First-principles data

Formula  Space group  System  Method  Remark  V/N [Å³ per atom]  experimental value
InAl₂ intermetallic  Cmcm  -  vdW-DF-cx  -  20.6  -
TiNiAl2  Pmc21  -  PET-MAD-S 1.6 (machine-learned potential)  -  14.2  -
scandium copper indium oxide ScCu₃In₂O₆  C2/m  -0.75% uniaxial strain along [100]  GGA-PBE  -  13.9  -
BeLa₂Sb₂Te  P6̄m2  -  GGA-PBE  -  39.1  -
TaSiC₂  P3m1  +0.75% uniaxial strain along [0001]  PET-OMAD-S (machine-learned potential)  -  12.2  -
gold tin antimonide AuSn₈Sb  C222  -  LAK  -  30.9  -
Zn₂Al₅ intermetallic  C2/m  -3% biaxial strain in the (001) plane  GGA-PBE  -  16.0  -
TaCo₂ intermetallic  Fd3̄m  -  GGA-PBEsol  -  12.3  volume = 12.59 Å³/atom (diffraction)
MnFe2Co2  Imm2  -2% uniaxial strain along [100]  GGA-PBEsol  doubtful  10.0  -
MgCu2-type BaPd₂  -  -  MACE-MPA-0 (machine-learned potential)  -  22.6  -
Rb4CoNi3F12  R-3m  -  PBE+U  -  15.2  -
barium silicide BaSi  Cmcm  -  GGA-PBEsol  -  30.3  volume = 30.97 Å³/atom (diffraction)
CuSn₄ intermetallic  Ccce  -1.5% biaxial strain in the (010) plane  MACE-MPA-0 (machine-learned potential)  -  24.3  -
Ga2CS  R3m  -2% uniaxial strain along [0001]  AM05  -  15.9  -
silver aluminum indium telluride Ag₂AlInTe₄  I4̄  -  r2SCAN meta-GGA  -  32.3  -
magnesium copper aluminum oxide MgCuAl₄O₈  F4̄3m  -2% uniaxial strain along [001]  GGA-PBEsol  -  9.4  -
lithium indium iridium oxide LiInIr₄O₈  F4̄3m  +2% biaxial strain in the (001) plane  GGA-PBE  -  12.8  -
TiPtSi  Pnma  +2% biaxial strain in the (010) plane  PET-MAD-S 1.6 (machine-learned potential)  -  15.1  -
Li₂H₆SeSO₁₀  P1  -0.8% biaxial strain in the (010) plane  r2SCAN+D3(BJ)-ATM  doubtful: this method may have relaxed the cell to another structure than the given one  9.3  -
LiNbO3-type ZnSnO₃  R3c  -  GGA-PBE  -  12.0  -
trirutile MgSb₂O₆  -  +1.5% biaxial strain in the (001) plane  PET-OMat-S+D3(BJ) (machine-learned potential)  -  11.7  unstrained MgSb2O6 (P42/mnm): volume = 10.97 Å³/atom (diffraction)
chalcopyrite MgGeAs₂  -  -  r2SCAN meta-GGA  -  24.6  -
LiHTa₂O₆  R3  -  GGA-PBEsol  -  10.9  -
In2Ga2AlAs5  R3m  R3m order with 21% unlike pairs  r2SCAN meta-GGA  -  25.0  -